First-principles data

Formula & Symmetry & Case & Theory & Remark & Average volume per atom [A^3/atom] & experiment \\
\hline
cubic BN & - & uniaxial [111] strain of +1.5% & PBE+D4 & - & 6 & unstrained BN (F-43m): volume 5.91 Å³/atom (diffraction) \\
CdZn3SeTe3 & P3m1 & - & PBEsol & - & 28 & - \\
Zr-Hf compound Zr₃Hf & Pm-3m & - & PBE & - & 23 & - \\
fcc Cu & - & - & PBE & - & 12 & volume 11.81 Å³/atom (diffraction) \\
Hf₂CSi & R-3m & under 8 GPa pressure & MACE-MPA-0 (machine-learned potential) & - & 15 & - \\
Cu7Al & P2/m & - & PET-OMAD-S (machine-learned potential) & - & 12 & - \\
zirconium nitride ZrN & P6₃/mmc & uniaxial [11-20] strain of +0.75% & LDA & - & 12 & unstrained ZrN (Fm-3m): volume 11.99 Å³/atom (diffraction) \\
WMoSSe₃ & P3m1 & biaxially strained by -0.75% in the (0001) plane & PBE+D3(BJ) & - & 19 & - \\
mercury selenide HgSe₂ & Pa-3 & - & WC & - & 25 & - \\
gallium aluminum chloride GaAl₂Cl₉ & P-3m1 & - & PBE & - & 26 & - \\
CsCl-type HfCo & - & - & LDA & doubtful & 15 & volume 15.84 Å³/atom (diffraction) \\
rhombohedral Sb & R-3m & - & PET-OMat-S (machine-learned potential) & - & 32 & volume 30.20 Å³/atom (diffraction) \\
In2AlNAs2 & P3m1 & at 4.5 GPa & LDA & - & 20 & - \\
hafnium titanium sulfide HfTiS₄ & P-3m1 & - & PET-MAD-S 1.6+D3(BJ) (machine-learned potential) & - & 21 & - \\
PtCuOSe & R3m & -0.5% biaxial strain in the (10-10) plane & PET-OMAD-S (machine-learned potential) & - & 14 & - \\
indium aluminum nitride In₇AlN₈ & Pm & biaxially strained by -0.5% in the (001) plane & PET-OMAD-S (machine-learned potential) & - & 15 & - \\